{"compound": "In2GaSe3", "space_group": "P-3m1", "method": "PET-OMAD-S (machine-learned potential)", "cell volume per atom [Å^3/atom]": 23}
{"compound": "Co4NiSi10", "space_group": "C2/m, no. 12", "method": "GFN1-xTB (tight binding)", "cell volume per atom [Å^3/atom]": 14}
{"compound": "Al4AsSb3", "space_group": "P-43m, no. 215", "method": "r2SCAN meta-GGA", "cell volume per atom [Å^3/atom]": 28}
{"compound": "BC7Rb", "space_group": "Amm2, no. 38", "method": "PET-OMAD-S (machine-learned potential)", "cell volume per atom [Å^3/atom]": 14}
{"compound": "Ga2N5Sc3", "space_group": "I4/mmm, no. 139", "system": "(100) plane strained biaxially by +2%", "method": "DFT (PBEsol)", "cell volume per atom [Å^3/atom]": 11}
{"compound": "α-GeTe", "space_group": "R3m", "system": "-1.6% biaxial strain in the (10-10) plane", "experimental value": "unstrained GeTe (Fm-3m): volume 27.27 Å³/atom (diffraction)", "method": "DFT (PBE)", "cell volume per atom [Å^3/atom]": 28}
{"compound": "AsBrMg2", "space_group": "R3m, no. 160", "method": "DFT (PBE)", "cell volume per atom [Å^3/atom]": 30}
{"compound": "Ru2Pb3", "space_group": "P-4c2", "method": "DFT (PBEsol)", "cell volume per atom [Å^3/atom]": 21}
{"compound": "ZrTaVSi6", "space_group": "P2", "system": "+0.75% uniaxial strain along [010]", "method": "DFT (PBE)", "cell volume per atom [Å^3/atom]": 15}
{"compound": "MgZn5O6", "space_group": "P31m", "system": "+1% biaxial strain in the (10-10) plane", "method": "rigid-ion Morse (force field)", "cell volume per atom [Å^3/atom]": 12}
{"compound": "ferroelectric orthorhombic zirconium dioxide", "experimental value": "volume 11.28 Å³/atom (diffraction)", "method": "r2SCAN meta-GGA", "cell volume per atom [Å^3/atom]": 11}
{"compound": "Li2NbS6Ta", "space_group": "R3, no. 146", "method": "DFT (PBEsol)", "cell volume per atom [Å^3/atom]": 19}
{"compound": "CuIn", "space_group": "R-3m, no. 166", "method": "DFT (PBEsol)", "cell volume per atom [Å^3/atom]": 17}
{"compound": "sinoite (disilicon dinitride oxide)", "system": "(001) plane strained biaxially by -1.2%", "experimental value": "unstrained Si2N2O (Cmc21): volume 11.70 Å³/atom (diffraction)", "method": "DFT (PBE)", "cell volume per atom [Å^3/atom]": 12}
{"compound": "CGe2Si2Sn", "space_group": "P3m1, no. 156", "method": "PET-OMat-S (machine-learned potential)", "cell volume per atom [Å^3/atom]": 20}
{"compound": "Au2Th", "space_group": "P6/mmm, no. 191", "system": "at p = 3 GPa", "experimental value": "Au2Th (P6/mmm) at ambient pressure: volume 22.25 Å³/atom (diffraction)", "method": "DFT (PBEsol)", "cell volume per atom [Å^3/atom]": 21}
{"compound": "MoSe8W3", "space_group": "Pmm2, no. 25", "system": "at p = 6 GPa", "method": "PBE+D3(BJ)", "cell volume per atom [Å^3/atom]": 18}
{"compound": "IrCoSi2", "space_group": "P4/mmm", "method": "DFT (PBE)", "cell volume per atom [Å^3/atom]": 12}
{"compound": "As3I3Sb4", "space_group": "Cm, no. 8", "system": "+1.5% [001] uniaxial strain", "method": "PBE+D3(BJ)", "cell volume per atom [Å^3/atom]": 30}
{"compound": "SrSc2HfO6", "space_group": "P4/mmm", "method": "DFT (PBEsol)", "cell volume per atom [Å^3/atom]": 12}
{"compound": "AlAs2Ga3P2", "space_group": "Cm, no. 8", "system": "+1.5% [001] uniaxial strain", "method": "PBE+D3(BJ)", "cell volume per atom [Å^3/atom]": 22}
{"compound": "GaAlSe3", "space_group": "C2/m", "system": "at 2 GPa", "method": "PET-MAD-S 1.6 (machine-learned potential)", "cell volume per atom [Å^3/atom]": 22}
{"compound": "GeHf3N8Sn4", "space_group": "Pm, no. 6", "method": "PET-OMat-S (machine-learned potential)", "cell volume per atom [Å^3/atom]": 17}
{"compound": "Mn6N2NiPt", "space_group": "P4/mmm, no. 123", "system": "(001) plane strained biaxially by +1.2%", "method": "PET-OMat-S (machine-learned potential)", "cell volume per atom [Å^3/atom]": 12}
{"compound": "GaLi2Pt", "space_group": "F-43m, no. 216", "experimental value": "volume 13.97 Å³/atom (diffraction)", "method": "DFT-LDA", "cell volume per atom [Å^3/atom]": 13}
{"compound": "Ag3Ni3Sn2", "space_group": "Pmm2, no. 25", "method": "DFT (PBE)", "cell volume per atom [Å^3/atom]": 16}
{"compound": "B2 MgAg", "space_group": "Pm-3m", "system": "-1.5% biaxial strain in the (001) plane", "experimental value": "unstrained MgAg (Pm-3m): volume 16.85 Å³/atom (diffraction)", "method": "TPSS", "cell volume per atom [Å^3/atom]": 18}
{"compound": "niobium (Nb)", "space_group": "Im-3m, no. 229", "system": "(001) plane strained biaxially by +1.5%", "experimental value": "unstrained Nb (Im-3m): volume 18.07 Å³/atom (diffraction)", "method": "PET-OMAD-S (machine-learned potential)", "cell volume per atom [Å^3/atom]": 18}
{"compound": "AlGa3N4", "space_group": "Cm, no. 8", "system": "(010) plane strained biaxially by -3%", "method": "GFN1-xTB (tight binding)", "cell volume per atom [Å^3/atom]": 12}
{"compound": "MoNbSe8W2", "space_group": "Pmm2, no. 25", "method": "rev-vdW-DF2", "cell volume per atom [Å^3/atom]": 21}
{"compound": "PZO (PbZrO3)", "space_group": "Amm2, no. 38", "system": "(001) plane strained biaxially by +3%", "experimental value": "unstrained PbZrO3 (Amm2): volume 14.36 Å³/atom (diffraction)", "method": "MACE-MPA-0 (machine-learned potential)", "cell volume per atom [Å^3/atom]": 16}
{"compound": "O6Pb2SnTi", "space_group": "Amm2, no. 38", "method": "SevenNet-0 (machine-learned potential)", "cell volume per atom [Å^3/atom]": 14}